NaIn (Fd-3m): calculated and measured properties

### Density
| source | value | notes |
|---|---|---|
| lab | 4.7 g/cm³ | B32 |
| DFT (PBE) | 4.408 g/cm³ | calculated |
| r2SCAN meta-GGA | 4.66 g/cm³ | calculated |
| r2SCAN+rVV10 | 4.76 g/cm³ | calculated |
| DFT (PBEsol) | 4.683 g/cm³ | calculated |

### Lattice constant a
| source | value | notes |
|---|---|---|
| lab | 7.312 Å | NaTl type (B32) |
| DFT (PBE) | 7.461 Å | calculated |
| DFT (PBEsol) | 7.312 Å | calculated |

### Volume
| source | value | notes |
|---|---|---|
| lab | 24.63 Å³/atom | diffraction |
| PET-OMAD-S (machine-learned potential) | 24.43 Å³/atom | calculated |
| PBE+D3(BJ) | 23.84 Å³/atom | calculated |
| PET-OMat-S (machine-learned potential) | 26.26 Å³/atom | calculated |
| r2SCAN+rVV10 | 24.06 Å³/atom | calculated |
| DFT (PBEsol) | 24.43 Å³/atom | calculated |
| MACE-MPA-0 (machine-learned potential) | 25.85 Å³/atom | calculated |
| AM05+SOC | 24.75 Å³/atom | calculated |
| SevenNet-l3i5 (machine-learned potential) | 26.28 Å³/atom | calculated |
| r2SCAN+SOC | 24.57 Å³/atom | calculated |
| DFT-LDA | 23.07 Å³/atom | calculated |
| optB88-vdW | 25.86 Å³/atom | calculated |
| r2SCAN meta-GGA | 24.54 Å³/atom | calculated |
| DFT (PBE) | 25.96 Å³/atom | calculated |